Calculated properties

Calculations on MnFeSi [Pnma] with r2SCAN yield a density ρ of 6.25 g/cm3, a decomposition energy ΔE_d (compound minus competing phases) of 149 meV per atom, an atomisation energy per atom of 4.39 eV/atom and an electronic DOS g(E_F) of 0.38 per eV per atom.
With r2SCAN, we obtain for tetragonal La₃Yb₃Sb₄ [P4/nmm, No. 129] a volume of 32.4 Å³ per atom.
Calculations on orthorhombic cobalt sesquioxide [Pbcn, No. 60] with r²SCAN+U yield a volume of 8.2 Å³ per atom.
With r2SCAN, we obtain for tetragonal ZrMo₂Be₂ [P4/mbm, No. 127] a bulk elastic modulus of 177 GPa.
With r2SCAN, we obtain for FeOCl-type zirconium nitride iodide a density ρ of 5.09 g/cm3, a decomposition energy ΔE_d (compound minus competing phases) of -140 meV per atom and an atomisation energy per atom of 5.56 eV/atom. In the lab, it shows a density of 5.31 g/cm³ (FeOCl type, X-ray density, X-ray powder diffraction).
With r2SCAN, we obtain for NaCuFe2O4 [P21] a net spin moment of 0.00 μ_B/atom.
With r2SCAN, we obtain for hexagonal LuNiBi [P6₃mc, No. 186] a ΔH_f of -0.57 eV/atom.
With r2SCAN, we obtain for monoclinic Ca₂YbRuO₆ [P2₁/c, No. 14] a volume of 12.5 Å³ per atom.
Calculations on C2/c iron(II) metasilicate clinopyroxene with r²SCAN+U yield a volume of 10.8 Å³ per atom. In experiments on FeSiO3 (Pbca), the volume is 10.94 Å³/atom (297 K, diffraction).
Calculations on triclinic C₃H₂N₂Cl₁₂ [P1, No. 1] with r²SCAN+D4 yield a net spin moment of 0.00 μ_B/atom.
With HSE06, we obtain for Na3BO3 [Pmmn] a net spin moment of 0.00 μ_B/atom.
With r2SCAN, we obtain for monoclinic Cs₂PdSbP [P2₁/m, No. 11] a volume of 35.9 Å³ per atom.
Calculations on tetragonal dimolybdenum boride [I4/m, No. 87] (without spin polarization) with PBE yield a volume of 12.3 Å³ per atom. When Mo2B (I4/mcm) is measured, the volume is 12.15 Å³/atom (diffraction).
With r²SCAN+rVV10, we obtain for cubic Mn₄Ni₉Ge₃ [Pm3̄m, No. 221] a largest atomic magnetic moment of 3.65 μB, a net magnetization of 1.16 T, a magnitude of the spin polarisation of the Fermi-level density of states of 50 % and a magnetic energy difference ΔE = E_other − E_FM (lowest-energy other order) of 17 meV per magnetic atom.
Calculations on tetragonal TlTaO₄ [I4₁/a, No. 88] with HSE06 yield a volume of 12.2 Å³ per atom.
Calculations on cubic perovskite thallium manganese trichloride [Pm3̄m, No. 221] with constrained RPA (on PBEsol's bands without spin) yield an on-site Coulomb repulsion U in the frontier d bands from constrained RPA of 4.3 eV, an on-site exchange interaction J of the frontier d bands in the constrained random-phase approximation of 0.48 eV, a U/W (cRPA, frontier d bands) of 1.78 and an interionic electron-transfer cost normalised to the hopping-induced spread of the orbitals of 3.49.
Calculations on Sr2CaP2 [P3m1] with LAK yield a calculated minimum direct energy gap of 2.35 eV.
Calculations on orthorhombic SrLaNI₂ [Ima2, No. 46] with r²SCAN+rVV10 yield a ΔH_f of -1.75 eV/atom.
Calculations on orthorhombic LiCuMnTe₂ [Fdd2, No. 43] with r2SCAN yield a largest atomic magnetic moment of 4.30 μB, a net magnetization of 0.00 T and a magnetic energy difference ΔE = E_other − E_FM (lowest-energy other order) of -80.6 meV per magnetic atom.
Calculations on Sr2ZnO2Cl2 [I4/mmm] with r2SCAN yield a fraction of the positive contribution to thermal expansion canceled by modes with negative Grüneisen parameters at 300 K (r2SCAN) of 0.0 %, a r²SCAN coefficient of thermal expansion along the direction of lowest expansion at 300 K of 14.5 ppm/°C and a r2SCAN linear thermal expansion coefficient (LTEC) along the direction of maximum expansion at 300 K of 29.3 ppm/°C.
Calculations on monoclinic BaSi₃P₂S₄ [C2, No. 5] with r²SCAN+rVV10 yield a net spin moment of 0.00 μ_B/atom.
With HSE06, we obtain for trigonal magnesium dibromide [P3̄m1, No. 164] a calculated minimum direct energy gap of 5.58 eV. Measurements on it find a band gap of 8.2 eV.
Calculations on ScAuGe [F-43m] with HSE06 yield a calculated VBM–CBM gap of 0.50 eV.
Calculations on monoclinic Cr₂TiO₅ [C2/c, No. 15] with r2SCAN yield a volume of 10.1 Å³ per atom.
Calculations on Ag6Al2Ge2O9 [P1] with an optimally tuned hybrid (PBE-based, with a spin-orbit correction) yield a min. direct gap minus E_g (optimally tuned hybrid DFT) of 0.11 eV.
With PBE linear response, Monte Carlo, we obtain for tetragonal CsCu₂F₇ [P4/mmm, No. 123] (transition: Néel) an antiferromagnetic ordering temperature T_N from linear-response exchange parameters of 535 K.
With HSE06, we obtain for monoclinic MgIO₄(IO₃) [C2, No. 5] a calculated minimum direct energy gap of 2.64 eV.
Calculations on orthorhombic BaInS₂Br [C222₁, No. 20] with r²SCAN+rVV10 yield a net spin moment of 0.00 μ_B/atom.
Calculations on trigonal RbK₅O₃ [P3m1, No. 156] with r2SCAN yield a net spin moment of 0.00 μ_B/atom.
Calculations on rhombohedral SrPbU₂O₈ [R3̄m, No. 166] with r²SCAN+rVV10 yield a volume of 13.8 Å³ per atom.
Calculations on tetragonal Gd₂Pd₅Ag [P4/mmm, No. 123] with r2SCAN yield a shear modulus of 59 GPa and an E of 153 GPa.
With a test of r²SCAN+U's magnetic order (no splitting calculated), we obtain for triclinic FeTiF₆ [P1̄, No. 2] a HSE06-calculated average altermagnetic (AM) splitting of opposite-spin bands of 0.000 eV.